* ScSi2TaO8 (space group I-4): DFT (PBE) theoretical density 5.887 g/cc, mean nearest-neighbour (NN) spacing 1.739 Å, a-axis length 4.702 Å, c-axis lattice parameter 10.46 Å, avg. 1NN shell distance (Si site) 2.007 Å
* SbTe (space group P63/mmc): PBE+D3(BJ) theoretical density 5.520 g/cc, mean nearest-neighbour (NN) spacing 3.039 Å, a-axis length 5.263 Å, c-axis lattice parameter 6.253 Å, closest interatomic contact involving antimony 3.039 Å
* Zn4Se2TeS (space group Amm2): DFT (r2SCAN) theoretical density 5.150 g/cc, mean nearest-neighbour (NN) spacing 2.419 Å
* BaSnS3 (space group P63/mmc): DFT (PBEsol) theoretical density 4.652 g/cc, mean nearest-neighbour (NN) spacing 2.718 Å, a-axis length 6.825 Å, c-axis lattice parameter 6.234 Å, average Sn-site bond length (6 nearest neighbors) 2.545 Å; vs measured: BaSnS3 (monoclinic): density 4.14 g/cm³ (experimental)
* stishovite (SiO2) (space group P42/mnm): DFT (r2SCAN) theoretical density 4.266 g/cc, mean nearest-neighbour (NN) spacing 1.762 Å, a-axis length 4.183 Å, c-axis lattice parameter 2.673 Å, closest interatomic contact involving silicon 1.762 Å; vs measured: density 4.28 g/cm³ (stishovite, 298 K, crystallographic), a = 4.179, c = 2.665 Å (powder)
* AuO2 (space group Cmcm): PBE+D3(BJ) theoretical density 8.971 g/cc, mean nearest-neighbour (NN) spacing 1.980 Å, a-axis length 3.035 Å, unit-cell parameter b 10.81 Å, c-axis lattice parameter 5.167 Å, average Au-site bond length (4 nearest neighbors) 1.981 Å
* MgGa2As2 (space group Cmmm): DFT (LDA) theoretical density 5.329 g/cc, mean nearest-neighbour (NN) spacing 2.581 Å, a-axis length 3.727 Å, unit-cell parameter b 19.27 Å, c-axis lattice parameter 2.721 Å, average Mg-site bond length (6 nearest neighbors) 2.767 Å
* HfZr2TaN4 (space group P3m1): DFT (PBE) theoretical density 10.69 g/cc, mean nearest-neighbour (NN) spacing 2.250 Å, a-axis length 3.118 Å, c-axis lattice parameter 22.05 Å, average Zr-site bond length (6 nearest neighbors) 2.286 Å
* K2HN (space group R3m): DFT (r2SCAN) theoretical density 1.885 g/cc, mean nearest-neighbour (NN) spacing 1.791 Å, a-axis length 4.873 Å, c-axis lattice parameter 11.98 Å, avg. 1NN shell distance (K site) 3.001 Å
* Se (space group P3121): DFT (LDA) theoretical density 5.746 g/cc, mean nearest-neighbour (NN) spacing 2.447 Å, a-axis length 3.929 Å, c-axis lattice parameter 5.123 Å, average Se-site bond length (2 nearest neighbors) 2.447 Å; vs measured: a = 4.3, c = 4.89 Å (diffraction); Se (phase not stated): density 4.82 g/cm³ (one of two values)
* rhombohedral Bi (space group R-3m): DFT (PBEsol) theoretical density 10.08 g/cc, mean nearest-neighbour (NN) spacing 3.080 Å, a-axis length 4.528 Å, c-axis lattice parameter 11.63 Å, average Bi-site bond length (6 nearest neighbors) 3.264 Å; vs measured: density 9.8 g/cm³ (rhombohedral, 298 K), a = 4.546, c = 11.862 Å (hexagonal axes, 298 K, asymmetric X-ray film method)
* Au2ScGaS4 (space group P-3m1): DFT (PBE) theoretical density 6.005 g/cc, mean nearest-neighbour (NN) spacing 2.357 Å, a-axis length 3.740 Å, c-axis lattice parameter 14.53 Å, average S-site bond length (4 nearest neighbors) 2.479 Å